DFT results

Ca3WO6 (P21/c, No. 14), (100) biaxial strain, ε∥ = +2.4%, ε⊥ = 0
functional: r²SCAN+D3(BJ)-ATM
theoretical smallest direct gap: 3.807 eV

r-BN (R3m), at 4 GPa
functional: HSE
theoretical smallest direct gap: 6.163 eV
experimental value: BN (hexagonal (layered), P63/mmc): smallest direct gap 6.42 eV (film, 300 K, photocurrent excitation spectroscopy)

ordered Ga0.25Al0.75N (R-3m, No. 166), +1.5% uniaxial deformation along [1-100], cell otherwise fixed
functional: r²SCAN
theoretical smallest direct gap: 4.449 eV
experimental value: Ga0.25Al0.75N (alloy, P63mc): band gap 5.2 eV (film, doped, 295 K, photoluminescence)

Pb3SiO8 (R-3, No. 148)
functional: M06-2X
theoretical smallest direct gap: 3.753 eV

chalcostibite CuSbS2, -0.5% uniaxial deformation along [001]
functional: DD-RSH-CAM
theoretical smallest direct gap: 1.702 eV
experimental value: unstrained CuSbS2 (orthorhombic chalcostibite, Pnma): smallest direct gap 1.41 eV (powder, UV-VIS-NIR diffuse reflectance)

Ba4As2HBr (R-3m, No. 166), (0001) in-plane biaxial strain of +1.5%
functional: DSH
theoretical smallest direct gap: 2.615 eV

ordered RbLaS0.5Se1.5 (P3m1, No. 156)
functional: GW (G0W0@r²SCAN)
theoretical smallest direct gap: 3.971 eV

ordered InSe2.5S0.5 (P1, No. 1), +2% uniaxial deformation along [001]
functional: TASK
theoretical smallest direct gap: 1.473 eV

ordered ZnGa1.5In0.5O4 (R-3m, No. 166)
functional: B1WC
theoretical smallest direct gap: 3.563 eV

Al6P3AsSb2 (P3m1, No. 156)
functional: HSE
theoretical smallest direct gap: 0.790 eV

CdAl4As4S (R3m, No. 160)
functional: r²SCAN0
theoretical smallest direct gap: 3.343 eV

RbBaSrO6I (R3, No. 146), in the unit cell of CsBaSrO6I
functional: HSE
theoretical smallest direct gap: 3.985 eV

FrCs2I3F6 (C2/m, No. 12)
functional: DD-RSH-CAM
theoretical smallest direct gap: 6.468 eV

NbSe2Br2 (P-1, No. 2)
functional: DD-PBE0
theoretical smallest direct gap: 2.089 eV

Bi4SeTe5 (R-3m), +0.8% uniaxial strain along [1-100]
functional: r²SCAN
theoretical smallest direct gap: 0.523 eV

SrSc2HfO6 (P-3m1, No. 164)
functional: HSE
theoretical smallest direct gap: 4.878 eV

Ti2Ge5C7 (R3m), -1.2% biaxial strain in the (0001) plane
functional: optPBE-vdW
theoretical smallest direct gap: 1.411 eV

Hf2SnS2Se4 (P3m1, No. 156)
functional: DFT-LDA
theoretical smallest direct gap: 1.193 eV

CH2ClF (P21, No. 4)
functional: r²SCAN+D3(BJ)
theoretical smallest direct gap: 6.634 eV

Cs2NaIrCl6 (Fm-3m, No. 225), +1.6% uniaxial deformation along [110], cell otherwise fixed
functional: r²SCANh
theoretical smallest direct gap: 2.814 eV

Pb2MgSSe2 (Imm2, No. 44), +0.75% uniaxial deformation along [100]
functional: M11
theoretical smallest direct gap: 5.976 eV

LiIrS2 (P-3m1, No. 164)
functional: HSE
theoretical smallest direct gap: 2.384 eV

RbIO3 (R3m, No. 160), in the unit cell of CsIO3
functional: HSE
theoretical smallest direct gap: 4.428 eV
experimental value: unstrained RbIO3 (R3m): optical gap 4.0 eV (at an unstated temperature)

KYSSe (R3m)
functional: revPBE0
theoretical smallest direct gap: 4.569 eV

ordered GaAs0.25Sb0.75 (P-4m2, No. 115)
functional: SCAN0
theoretical smallest direct gap: 1.218 eV
experimental value: GaAs0.25Sb0.75 (alloy, F-43m): band gap 0.68 eV (polycrystal, 300 K, optical)

ordered AlAs0.2Sb0.8 (R3m, No. 160), (0001) biaxial strain, ε∥ = -2.4%, ε⊥ = 0
functional: r²SCAN
theoretical smallest direct gap: 0.950 eV

Ti2HgCl4 (C2/m), at 1.5 GPa
functional: r²SCAN
theoretical smallest direct gap: 0.388 eV

GaN (P42/mnm, No. 136), under an applied pressure of 12 GPa
functional: GW (G0W0@HSE06)
theoretical smallest direct gap: 4.020 eV
experimental value: GaN (2H, P63mc) at ambient pressure: band gap 3.39 eV (300 K)

ordered In0.5Ga0.25Al0.25As (Amm2, No. 38), in the unit cell of In2GaAlSb4
functional: HISS+SOC
remark: doubtful: the gap is so narrow that the bands may be crossed or inverted
theoretical smallest direct gap: 0.112 eV

ordered Mg0.75Cd0.25O (Pmmm, No. 47), +1.5% uniaxial deformation along [100]
functional: HSE
theoretical smallest direct gap: 4.399 eV
energy relative to the unstrained cell: 1.822 meV/atom
uniaxial stress, positive in tension: 3.707 GPa

InGaAl2Sb4 (P-4m2)
functional: DD-PBE0
theoretical smallest direct gap: 0.722 eV

AgHg2AlTe4 (I-42m), at 6 GPa
functional: evGW0@r²SCAN
theoretical smallest direct gap: 1.339 eV